Simulation summary

| formula | symmetry | case | method | volume [Å³ per atom] | experiment |
|---|---|---|---|---|---|
| PtNi<sub>2</sub>Si<sub>4</sub> | R-3m | - | GFN1-xTB (tight binding) | 15.3 | - |
| C<sub>14</sub>H<sub>4</sub>S<sub>12</sub> | P-1 | under 6 GPa pressure | rVV10 | 12.5 | C14H4S12 (P-1) at ambient pressure: volume = 15.67 Å³/atom (292 K, diffraction) |
| Ga<sub>2</sub>AlAs<sub>3</sub> | Cmc2<sub>1</sub> | -0.5% strain applied along the [100] axis | GFN1-xTB (tight binding) | 23.2 | - |
| SrCuZnGe<sub>2</sub> | I-4m2 | - | vdW-DF-C09 | 19.0 | - |
| NOClF<sub>4</sub> | I4cm | under 2 GPa pressure | HSE06+D3 | 13.3 | - |
| Sc4In3N7 | I4/mmm | - | r²SCAN | 12.0 | - |
| Hf4TiS4Se6 | P3m1 | - | r2SCAN+rVV10 | 23.4 | - |
| CuSiP<sub>2</sub> | I-42d | -3.6% strain applied along the [100] axis | r²SCAN | 17.6 | - |